First-principles data

We ran B3LYP on gamma-germanium nitride and found that its calculated largest gap near E$_F$ is 3.883 eV and its calculated energy gap between occupied and unoccupied states is 3.883 eV.
Experiment gives undoped WO3 (phase not stated) a band gap of 2.8 eV (orthorhombic). We ran HSE06 on Mg substituting for W in WO3 (Pbcn) (1 in 8) (remark: doubtful: the cell isn't fully relaxed) and found that its calculated largest gap near E$_F$ is 1.491 eV, its calculated energy gap between occupied and unoccupied states is 1.491 eV, its cell spin magnetic moment is 4 μB and its largest on-site spin moment is 1.618 μB.
We ran HSE06+D3(BJ) on Hf3 Pt1 Se8 (P-3m1, no. 164) and found that its calculated largest gap near E$_F$ is 0.738 eV and its calculated energy gap between occupied and unoccupied states is 0.738 eV.
We ran RS-DDH+SOC on P substituting for N (site 1 of 6) in YTa3N6 (P21/m) (4.17% P) and found that its calculated largest gap near E$_F$ is 0.839 eV and its calculated energy gap between occupied and unoccupied states is 0.839 eV.
When a neutral Ba vacancy (next to 4 Se and 2 Te) in Ba2SeTe (P4/mmm) (32-atom cell) is calculated with GGA-PBEsol (remark: doubtful: the moment doesn't fit the electron count, so bands are partly filled on this k-mesh), the calculated largest gap near E$_F$ is 1.674 eV and the calculated energy gap between occupied and unoccupied states is 0.000 eV.
We ran HSE06 on the Ga$_\text{Si}$ defect (site 2 of 2) in α-strontium metasilicate (1 in 6) (remark: doubtful: the cell isn't fully relaxed) and found that its calculated largest gap near E$_F$ is 4.247 eV, its calculated energy gap between occupied and unoccupied states is 1.707 eV, its cell spin magnetic moment is 1 μB and its largest on-site spin moment is 0.796 μB.
When Ba1 Ge3 Se4 (Pm, no. 6) is calculated with HSE06, the calculated largest gap near E$_F$ is 1.055 eV and the calculated energy gap between occupied and unoccupied states is 1.055 eV.
Experiment gives undoped Cu2ZnSiTe4 (stannite, I-42m) a band gap of 1.47 eV (300 K, direct). When Ru substituting for Zn in stannite Cu2ZnSiTe4 (I-42m) (1 in 5) is calculated with r2SCAN0 (remark: doubtful), the calculated largest gap near E$_F$ is 0.902 eV and the calculated energy gap between occupied and unoccupied states is 0.902 eV.
We ran GW (G0W0@r2SCAN) on the B$_\text{C}$ defect in Ba1 C1 F2 O3 Zn1 (P6$_3$/m, no. 176) (16.7% B) and found that its calculated largest gap near E$_F$ is 4.965 eV and its calculated energy gap between occupied and unoccupied states is 2.761 eV.
As measured, MgGeN2 (Pna21) has a band gap of 4.28 eV (film, optical transmittance). We ran DD-PBE0 on the Sn$_\text{Ge}$ defect in orthorhombic magnesium germanium nitride (1 in 8) and found that its calculated largest gap near E$_F$ is 4.281 eV and its calculated energy gap between occupied and unoccupied states is 4.281 eV.
As measured, TiO2 (phase not stated) has a band gap of 3.1 eV (approximate). When baddeleyite-type titanium dioxide is calculated with r2SCAN50, the calculated largest gap near E$_F$ is 7.399 eV and the calculated energy gap between occupied and unoccupied states is 7.399 eV.
We ran r²SCAN on Pb substituting for Sb in In3SbS6 (P21/m) (1 in 4) and found that its calculated largest gap near E$_F$ is 1.871 eV and its calculated energy gap between occupied and unoccupied states is 0.000 eV.